* LiAlSi2O6 (space group C2/c): DFT-PBEsol elastic modulus C33 264 GPa, elastic modulus C44 94.1 GPa, elastic modulus C66 79.8 GPa
* ErPdSb (space group F-43m): r2SCAN0 elastic modulus C33 168 GPa, elastic modulus C44 59.9 GPa, elastic modulus C66 59.9 GPa
* marshite (CuI): hybrid DFT (HSE06) elastic modulus C33 47.9 GPa, elastic modulus C44 20.6 GPa, elastic modulus C66 20.6 GPa; vs experiment: C44 = 18.2 GPa (sphalerite)
* wurtzite InN (space group P63mc): vdW-DF-cx elastic modulus C33 216 GPa, elastic modulus C44 45.7 GPa, elastic modulus C66 51.9 GPa; vs experiment: InN (P63mc): C33 = 265 GPa (film, grazing-incidence inelastic x-ray scattering), C44 = 55 GPa (film, grazing-incidence inelastic x-ray scattering), C66 = 58 GPa (film, grazing-incidence inelastic x-ray scattering)
* Si-I: r2SCAN+D4 elastic modulus C33 169 GPa, elastic modulus C44 81.9 GPa, elastic modulus C66 81.9 GPa; vs experiment: C33 = 166.1 GPa (single crystal, sample axes, axes 1 and 2 not cube axes, laser ultrasonics group velocity), C44 = 79.6 GPa (cubic, single crystal, 298 K)
* rocksalt YS (space group Fm-3m): SCAN elastic modulus C33 244 GPa, elastic modulus C44 25.3 GPa, elastic modulus C66 25.3 GPa; vs experiment: C44 = 30 GPa
* cubic perovskite KMnF3 (space group Pm-3m): DFT (r2SCAN) elastic modulus C33 127 GPa, elastic modulus C44 26.0 GPa, elastic modulus C66 26.0 GPa; vs experiment: C44 = 25.6 GPa (perovskite, single crystal, 298 K, Brillouin light scattering)
* colquiriite LiCaAlF6: DFT (r2SCAN) elastic modulus C33 112 GPa, elastic modulus C44 53.7 GPa, elastic modulus C66 39.2 GPa
* Pt (space group Fm-3m): MS2 elastic modulus C33 361 GPa, elastic modulus C44 68.1 GPa, elastic modulus C66 68.1 GPa; vs experiment: C44 = 76.5 GPa (single crystal, 300 K)
* EuF2 (space group Fm-3m): DFT (LDA) elastic modulus C33 136 GPa, elastic modulus C44 33.8 GPa, elastic modulus C66 33.8 GPa; vs experiment: C44 = 29.9 GPa (fluorite, single crystal, 300 K, ultrasonic)
* PbAlO(BO3) (space group Pnma): B3LYP elastic modulus C33 130 GPa, elastic modulus C44 77.9 GPa, elastic modulus C66 55.0 GPa
* rocksalt MgS: RPBE elastic modulus C33 127 GPa, elastic modulus C44 52.5 GPa, elastic modulus C66 52.5 GPa
* rhombohedral B4C (space group R-3m): HSE06+D3 elastic modulus C33 564 GPa, elastic modulus C44 158 GPa, elastic modulus C66 207 GPa
* Sr(NO3)2 (space group Pa-3): revTPSS elastic modulus C33 40.7 GPa, elastic modulus C44 16.9 GPa, elastic modulus C66 16.9 GPa; vs experiment: C44 = 15.9 GPa (cubic, single crystal, 293 K)
* zincblende InAs: r2SCANh elastic modulus C33 87.7 GPa, elastic modulus C44 40.0 GPa, elastic modulus C66 40.0 GPa; vs experiment: C44 = 39.59 GPa (single crystal, 293 K)
* chalcopyrite ZnSiP2: DFT-PBE elastic modulus C33 133 GPa, elastic modulus C44 69.7 GPa, elastic modulus C66 67.5 GPa
* AlB2-type TaB2: revPBE+D3 elastic modulus C33 476 GPa, elastic modulus C44 244 GPa, elastic modulus C66 255 GPa
* matlockite-type BaClF (space group P4/nmm): r2SCAN0 elastic modulus C33 66.8 GPa, elastic modulus C44 21.7 GPa, elastic modulus C66 25.2 GPa; vs experiment: C33 = 65.6 GPa (sound velocities), C44 = 20.4 GPa (sound velocities), C66 = 23.8 GPa (sound velocities)
* orthorhombic Bi2S3: PBE0 elastic modulus C33 54.1 GPa, elastic modulus C44 28.5 GPa, elastic modulus C66 1.5 GPa
* rock-salt RbBr (space group Fm-3m): LAK elastic modulus C33 43.5 GPa, elastic modulus C44 4.0 GPa, elastic modulus C66 4.0 GPa; vs experiment: C44 = 3.87 GPa (single crystal, 220 K)
* CeNiC2 (space group Amm2): PBE0 elastic modulus C33 282 GPa, elastic modulus C44 128 GPa, elastic modulus C66 81.3 GPa
* cubic BaZrO3 (space group Pm-3m): r2SCAN+D4 elastic modulus C33 324 GPa, elastic modulus C44 91.6 GPa, elastic modulus C66 91.6 GPa
* rocksalt KBr (space group Fm-3m): B3LYP elastic modulus C33 29.7 GPa, elastic modulus C44 5.7 GPa, elastic modulus C66 5.7 GPa; vs experiment: C44 = 5.1 GPa (cubic, single crystal, 298 K)
* perovskite SrGeO3: HSE06+D3 elastic modulus C33 362 GPa, elastic modulus C44 170 GPa, elastic modulus C66 170 GPa